Calculated properties

formula & symmetry & system & experimental value & method & remark & result \\
\hline
NaAuH$_{2}$ & R-3m & - & - & r²SCAN & - & crystallographic density D$_{x}$ 6.38 g/cm^3; cohesive energy 2.53 eV per atom \\
ZrZn2Al & P4/mmm & (110) surface & - & r²SCAN & - & WF 4.10 eV \\
RbKBi$_{2}$O$_{6}$ & R3 & gap: HSE06, wavelength: 589, thickness: 500 & - & r²SCAN with independent particles and HSE06's gap, at long wavelengths & - & independent-particle refractive index in the long-wavelength limit 1.95; static birefringence Δn (IPA) 0.069 \\
rubidium tribromoplumbate (RbPbBr$_{3}$) & R-3 & - & - & r²SCAN+rVV10 & - & atomic volume 40.2 A^3/atom \\
EuAgP & P63/mmc & - & - & r²SCAN & - & formation enthalpy -0.90 eV per atom \\
Cs$_{4}$LiSiO$_{4}$(310) & I-4 & - & - & GGA-PBE & perhaps lowered by a distortion & surface energy per unit area 0.04 J m-2 \\
Ra2RuH6 & Fm-3m & - & - & r²SCAN+rVV10 & - & magnetic moment 0.00 μB/atom \\
AlN doped to 10^16 cm⁻³ with magnesium, grown at 1400 °C in 10^−1 bar of hydrogen with the anion chemical potential a fraction 1 of the way from the anion-poor to the anion-rich limit, and subsequently annealed at 800 °C & - & - & - & our DFT code (r²SCAN) & hydrogen from H2 or its compound with the anion, whichever gives it the lower chemical potential; an upper limit & base-10 logarithm of the compensating charge per cubic centimeter 12 \\
chlorodimethylborane at 300 °C & - & - & - & B3LYP-D3(BJ) & - & ΔE$_{r}$ on the oxide surface -0.49 eV \\
Ca$_{2}$CdBr$_{6}$ & R-3 & - & - & HSE & - & calculated E$_{g}$ 4.61 eV \\
Ca–P in 8 nm of Ga19In17N36 & - & - & - & drift-diffusion with HSE06 capture coefficients and radiative matrix elements, and fixed Auger coefficients & - & η$_{IQE}$(J = 1000 A/cm²) 21.0 % \\
9e15 cm-3 doped 3C-AlGa$_{3}$N$_{4}$ of thickness 20 µm & - & - & - & PBE bands corrected to HSE06 with PBE electron-phonon scattering, in an energy-diffusion equation & - & field strength for an electron impact ionisation rate of 10⁴ per cm 3.56 MV/cm \\
LaPoI & P2$_{1}$/c & - & - & r²SCAN & - & crystallographic density D$_{x}$ 6.21 g/cm^3; energy above the convex hull of competing phases 26 meV per atom; cohesive energy 4.09 eV per atom \\
DyFe2Si2 & I4/mmm & - & - & r²SCAN & - & crystallographic density D$_{x}$ 7.07 g/cm^3; energy above the convex hull of competing phases -69 meV per atom; density of states at the Fermi level 0.27 per eV per atom \\
Ti$_{5}$Ga$_{3}$ & P6$_{3}$/mcm & - & - & r²SCAN & - & formation enthalpy -0.48 eV per atom \\
Cs$_{2}$AgRhF$_{6}$ & Fm-3m & - & - & r²SCAN & - & atomic volume 17.3 A^3/atom \\
RbNbB$_{2}$O$_{6}$ & Pmn2$_{1}$ & - & RbNbB2O6 (Pc): volume 13.71 Å³/atom (diffraction) & r²SCAN & - & atomic volume 14.1 A^3/atom \\
NaRu$_{6}$P$_{4}$ & P-6m2 & - & - & r²SCAN & - & formation enthalpy -0.54 eV per atom \\
N- and Cl-doped ZnSe (N_N = 10^16.5 cm⁻³, N_Cl = 10^19.7 cm⁻³, T$_{growth}$ = 900 °C, anion share = 0) & - & - & - & VASP (PBEsol) & an upper limit & log10 of the hole concentration in cm⁻³ 0.0000 \\
BiAl3O6 & P-3 & - & - & HSE & - & calculated E$_{g}$ 4.22 eV \\
monoclinic lithium metavanadate & - & - & - & r²SCAN & - & magnetic moment 0.00 μB/atom \\
TiN on nitride planes Al·Al·Al·Al·Al·Al·Al·Al·Al·Al·Ga on GaN at −2.2% strain, Al in channel plane 4 & - & - & - & our DFT code (PBE) & planes in order from the GaN & two-dimensional carrier density n$_{2D}$ 17.0 10¹²/cm²; φ$_{b}$,mean 1.69 eV; minimum nitride-plane buckling 0.61 Å; depth of the channel electron gas 17.4 Å; subband spacing 0.338 eV \\
YOBr & P4/nmm & - & - & r²SCAN+rVV10 & - & formation enthalpy -3.27 eV per atom \\
Sr$_{4}$P$_{6}$N$_{12}$Se & I-43m & ion: Cu, by: interstitial, directions: 1 & - & r²SCAN (on a learned potential's structures, which DFT didn't relax again where its forces were small, with any size correction from that potential's own relaxations) & - & activation energy for interstitial copper hopping 2.60 eV \\